{"formula": "Ti2BiNaO6", "sg": "Pmm2", "xc": "DFT (r2SCAN)", "volume [Å³ per atom]": 12.4}
{"formula": "LaBaSbSe", "sg": "F-43m", "xc": "DFT (r2SCAN)", "hole mass in the heaviest direction [mₑ]": 0.86, "holes' distance to the next band at their edge [eV]": 0.00, "electrons' least distance to the next band, among the states near their edge [eV]": 0.00, "holes' least distance to the next band, among the states near their edge [eV]": 0.00, "greatest mass of either carrier in any direction [mₑ]": 0.86}
{"formula": "PbHg2Pt3", "sg": "P6/mmm", "xc": "DFT (r2SCAN)", "calculated band gap [eV]": 0.00}
{"formula": "BaKTeBr", "sg": "R3m", "xc": "vdW-DF-cx", "net magnetic moment [μB per atom]": 0.00}
{"formula": "Ag2InGaS4", "sg": "I-4", "xc": "DFT (r2SCAN)", "share of the lattice thermal conductivity that is tunnelling between modes in r2SCAN at 300 K [%]": 13, "mean width of the phonons, as a share of their frequency, in r2SCAN at 300 K [%]": 3.5, "lattice thermal conductivity in its best direction at 300 K by the Boltzmann equation in r2SCAN [W/(m K)]": 0.80, "free path beyond which half of the heat is carried at 300 K by the Boltzmann equation in r2SCAN [nm]": 14.9, "mean lattice thermal conductivity with one isotope of each element at 300 K by the Boltzmann equation in r2SCAN [W/(m K)]": 0.78, "share of the heat-carrying phonons' scattering that is by four-phonon collisions at 300 K by the Boltzmann equation in r2SCAN [%]": 35}
{"formula": "LiSn", "sg": "P2/m", "xc": "DFT (r2SCAN)", "bulk modulus [GPa]": 38}
{"formula": "SrCS3", "sg": "R3c", "xc": "r2SCAN+rVV10", "net magnetic moment [μB per atom]": 0.00}
{"formula": "Li3Tl7", "sg": "P63mc", "xc": "a learned potential, Reuss's bound at 300 K, on a structure that the potential relaxed and DFT didn't", "Reuss bulk modulus at 300 K by a learned potential [GPa]": 29.9}
{"formula": "Pd3Cs2Si3", "sg": "P-62m", "xc": "the learned potential PET-MAD", "height above the crystal of the lowest other structure found, in a learned potential at its own relaxed structures [meV per atom]": -175}
{"formula": "ScVC2", "sg": "R-3m", "xc": "DFT (r2SCAN)", "share of sunlight that a flat surface absorbs [%]": 47, "plasmonic quality −ε1/ε2 at 633 nm": 0.00, "reflectance at 633 nm [%]": 49, "transmittance of daylight through a film 10 nm thick [%]": 27, "contrast of the reflectance between polarisations at 633 nm [points]": 14, "ratio of the second-greatest to the greatest of the three principal plasma energies": 0.96}
{"formula": "LiSbO3", "sg": "Pnna", "xc": "evGW0 from r2SCAN", "least direct gap by evGW0 [eV]": 5.42}
{"formula": "ThAlSi", "sg": "P-6m2", "xc": "DFT (PBEsol)", "density [g/cm³]": 7.50, "states at Fermi level [per eV per atom]": 1.02}
{"formula": "LiI", "sg": "P63/mmc", "xc": "r2SCAN+rVV10", "volume [Å³ per atom]": 26.6, "experiment": "LiI (Fm-3m): volume = 27.00 Å³/atom (diffraction)"}
{"formula": "Co3MnScSi", "sg": "P3m1", "xc": "DFT (r2SCAN)", "formation energy [eV per atom]": -0.37}
{"formula": "MoO3·H2O", "sg": "P21", "xc": "DFT (PBEsol)", "volume [Å³ per atom]": 10.5}
{"formula": "BaH(BH4)", "sg": "P63mc", "xc": "hybrid DFT (HSE06)", "calculated band gap [eV]": 4.00}
{"formula": "cubic ReO3", "xc": "DFT (r2SCAN)", "formation energy [eV per atom]": -1.76, "experiment": "formation enthalpy = -620 kJ/mol (298 K)"}
{"formula": "Pb4AgPd", "sg": "I422", "xc": "DFT (r2SCAN)", "net magnetic moment [μB per atom]": 0.00}
{"formula": "SrKSb", "sg": "Pnma", "xc": "r2SCAN+rVV10", "net magnetic moment [μB per atom]": 0.00}
{"formula": "CuLi3GeS4", "sg": "P-42m", "xc": "rev-vdW-DF2", "net magnetic moment [μB per atom]": 0.00}
{"formula": "ilmenite CdSnO3", "sg": "R-3", "xc": "r2SCAN, averaged at 300 K", "mean hole mass [mₑ]": 3.81}
{"formula": "GaBr2", "sg": "Pnna", "xc": "hybrid DFT (HSE06)", "calculated band gap [eV]": 3.71}
{"formula": "BeThGe", "sg": "P63/mmc", "xc": "r2SCAN+rVV10, from the Fermi surface", "mean plasma frequency [eV]": 3.10}
{"formula": "LiNi2CrO4", "sg": "P2/m", "xc": "r2SCAN+U", "remark": "the magnetic order is undecided", "largest atomic moment [μB]": 2.51, "magnetisation [T]": 1.15, "lead of parallel spins over the best other order [meV per magnetic atom]": 0.0}
{"formula": "Ga2CaI4", "sg": "C2/m", "xc": "r2SCAN+rVV10", "volume [Å³ per atom]": 35.7}
{"formula": "LiLa2CuO4", "sg": "P4/mmm", "xc": "DFT (r2SCAN)", "density [g/cm³]": 6.00, "energy above competing phases [meV/atom]": 117, "cohesive energy [eV/atom]": 5.76}
{"formula": "Cd3Y", "sg": "Pm-3m", "xc": "r2SCAN, from the optical spectrum", "plasma energy of the free electrons [eV]": 6.14}
{"formula": "TiAu2BaS4", "sg": "I222", "xc": "DFT (r2SCAN)", "formation energy [eV per atom]": -1.21}
{"formula": "NaBiI4O12", "sg": "P21212", "xc": "r2SCAN+rVV10", "lowest optical vibration at Γ [cm⁻¹]": 43, "highest vibration at Γ, with the longitudinal shift [cm⁻¹]": 809, "least principal static permittivity": 13.81}
{"formula": "V6Ca10O25", "sg": "P-6", "xc": "DFT (r2SCAN)", "net magnetic moment [μB per atom]": 0.00}
{"formula": "ilmenite TiCdO3", "xc": "DFT (r2SCAN)", "calculated Kane energy of the transition across the least direct gap [eV]": 0.14}
{"formula": "In8IrYb2", "sg": "P4/mmm", "xc": "DFT (PBEsol)", "product of λ and the phonons' mean square energy [meV²]": 30, "logarithmic mean energy of the phonons that couple [meV]": 9.7}